| Crystal | Space group | System | Theory | Remark | Result | experiment |
|---|---|---|---|---|---|---|
| CaMg2PBi | P3m1, trigonal | biaxially strained by +3.6% in the (11-20) plane | WC | - | lowest optical phonon frequency at Γ (imaginary shown as negative) 94.63 cm-1 | - |
| CdZnSeTe | P3m1, trigonal | - | DFT (PBEsol) | - | lowest optical phonon frequency at Γ (imaginary shown as negative) 38.33 cm-1 | - |
| Al2O3 (alumina) | R3m, rhombohedral | (0001) plane strained biaxially by +1.5%, remaining dimensions unchanged | r2SCAN meta-GGA | - | lowest optical phonon frequency at Γ (imaginary shown as negative) 223.8 cm-1 | - |
| YScAlN3 | P3m1 | - | DFT (PBEsol) | - | lowest optical phonon frequency at Γ (imaginary shown as negative) 81.26 cm-1 | - |
| Be3ZnSe4 | R3m, rhombohedral | constrained to the Be3ZnS4 lattice | DFT (PBEsol) | - | lowest optical phonon frequency at Γ (imaginary shown as negative) 43.03 cm-1; ⟨ε∞⟩ 6.644; long-wavelength index of refraction (isotropic average) 2.578; linear birefringence (e-ray index minus o-ray index) 0.039 | - |
| HfTaAlC | P-3m1 | - | PET-OMat-S (machine-learned potential) | - | lowest optical phonon frequency at Γ (imaginary shown as negative) 54.16 cm-1 | - |
| hcp Ru | P63/mmc | +1.5% biaxial strain in the (0001) plane | GFN1-xTB (tight binding) | - | lowest optical phonon frequency at Γ (imaginary shown as negative) 154.2 cm-1 | - |
| SnHfSi2O8 | Pmmm | - | MACE-MPA-0 (machine-learned potential) | - | lowest optical phonon frequency at Γ (imaginary shown as negative) 91.70 cm-1 | - |
| Cd5Se4Te | I-4m2, tetragonal | - | DFT-LDA | - | lowest optical phonon frequency at Γ (imaginary shown as negative) 23.31 cm-1 | - |
| ScInAl2N4 | P3m1, trigonal | - | PET-MAD-S 1.6 (machine-learned potential) | - | lowest optical phonon frequency at Γ (imaginary shown as negative) 88.15 cm-1 | - |
| Ge3Si3N8 | P-6, hexagonal | uniaxially strained by -1% along [0001] | DFT (PBEsol) | - | lowest optical phonon frequency at Γ (imaginary shown as negative) 136.2 cm-1; ⟨ε∞⟩ 4.710 | - |
| InAlPAs | Pmm2 | -4.5% biaxial strain in the (001) plane, other dimensions held | DFT (PBEsol) | - | lowest optical phonon frequency at Γ (imaginary shown as negative) 57.39 cm-1; ⟨ε∞⟩ 10.02; long-wavelength index of refraction (isotropic average) 3.165 | - |
| rutile hafnium oxide | - | (001) plane strained biaxially by +3.6%, remaining dimensions unchanged | DFT (PBE) | - | lowest optical phonon frequency at Γ (imaginary shown as negative) 86.48 cm-1; ⟨ε∞⟩ 4.625 | unstrained HfO2 (phase not stated): electronic permittivity = 4 (from refractive index squared) |
| NbTaCSi | R3m, rhombohedral | - | SevenNet-l3i5 (machine-learned potential) | - | lowest optical phonon frequency at Γ (imaginary shown as negative) 138.9 cm-1 | - |
| wurtzite aluminum phosphide | P6_3mc, hexagonal | under an applied pressure of 1 GPa | r2SCAN+D3(BJ) | - | lowest optical phonon frequency at Γ (imaginary shown as negative) 108.4 cm-1; ⟨ε∞⟩ 7.369 | AlP (F-43m) at ambient pressure: electronic permittivity = 7.54 |
| SnSi5 | P3m1 | - | GFN1-xTB (tight binding) | - | lowest optical phonon frequency at Γ (imaginary shown as negative) 51.53 cm-1 | - |
| Pb2ZrTiO6 | P4mm | - | DFT (PBEsol) | - | lowest optical phonon frequency at Γ (imaginary shown as negative) 40.79 cm-1; ⟨ε∞⟩ 6.542; long-wavelength index of refraction (isotropic average) 2.558; linear birefringence (e-ray index minus o-ray index) -0.085 | PbZr0.5Ti0.5O3 (alloy, P4mm): refractive index = 2.54 (film, ellipsometry at 633 nm); PbZr0.5Ti0.5O3 (perovskite, P4mm): electronic permittivity = 5.64 (film, spectroscopic ellipsometry) |
| brannerite-type thorium titanate | - | uniaxially strained by +3% along [001] | DFT (PBEsol) | - | lowest optical phonon frequency at Γ (imaginary shown as negative) 112.3 cm-1 | - |
| Pt3S2Se4 | C2/m, monoclinic | biaxially strained by -2.4% in the (001) plane | PET-MAD-S 1.6+D3(BJ) (machine-learned potential) | - | lowest optical phonon frequency at Γ (imaginary shown as negative) 85.31 cm-1 | - |
| NbBi | I41md | +0.8% biaxial strain in the (001) plane | PET-MAD-S 1.6 (machine-learned potential) | - | lowest optical phonon frequency at Γ (imaginary shown as negative) 93.59 cm-1 | - |
| MnWSb2 | P-3m1 | - | PET-OMat-S (machine-learned potential) | - | lowest optical phonon frequency at Γ (imaginary shown as negative) 129.9 cm-1 | - |
| SrCaTi2O6 | I-42m, tetragonal | - | r2SCAN+D3(BJ)-ATM | - | lowest optical phonon frequency at Γ (imaginary shown as negative) -84.13 cm-1; ⟨ε∞⟩ 5.645; long-wavelength index of refraction (isotropic average) 2.376; linear birefringence (e-ray index minus o-ray index) 0.011 | - |
| ZrNbN2 | P4/mmm, tetragonal | - | DFT (PBEsol) | - | lowest optical phonon frequency at Γ (imaginary shown as negative) 159.9 cm-1 | - |
| CuP2 (copper diphosphide) | P2_1/c, monoclinic | - | DFT (PBEsol) | - | lowest optical phonon frequency at Γ (imaginary shown as negative) 92.29 cm-1 | - |
| 1T-hafnium diselenide | - | biaxially strained by -3% in the (0001) plane | CHGNet 0.3.0+D3(BJ) (machine-learned potential) | - | lowest optical phonon frequency at Γ (imaginary shown as negative) 66.04 cm-1 | - |
| Mg7La | P4/mmm, tetragonal | biaxially strained by -1% in the (001) plane | DFT (PBEsol) | - | lowest optical phonon frequency at Γ (imaginary shown as negative) 80.46 cm-1 | - |
| Ag2H | P-3m1, trigonal | - | DFT-LDA | - | lowest optical phonon frequency at Γ (imaginary shown as negative) 71.79 cm-1 | - |
| ZrCl4 | P2/c | +2.4% biaxial strain in the (010) plane, other dimensions held | PBE+D3(BJ) | - | lowest optical phonon frequency at Γ (imaginary shown as negative) 34.99 cm-1; ⟨ε∞⟩ 3.220; long-wavelength index of refraction (isotropic average) 1.794 | - |
| W2VN3 | Immm, orthorhombic | - | MACE-MPA-0 (machine-learned potential) | not the ground state | lowest optical phonon frequency at Γ (imaginary shown as negative) -132.7 cm-1 | - |
| Mn3Co3GaPb | P4mm, tetragonal | - | SevenNet-l3i5 (machine-learned potential) | - | lowest optical phonon frequency at Γ (imaginary shown as negative) 92.13 cm-1 | - |
| In2GaAs2Sb | P-3m1, trigonal | biaxially strained by -0.8% in the (0001) plane | r2SCAN meta-GGA | - | lowest optical phonon frequency at Γ (imaginary shown as negative) 54.75 cm-1 | - |
| LiAgAu2Cl8 | P-1, triclinic | - | SevenNet-0+D3(BJ) (machine-learned potential) | - | lowest optical phonon frequency at Γ (imaginary shown as negative) 18.80 cm-1 | - |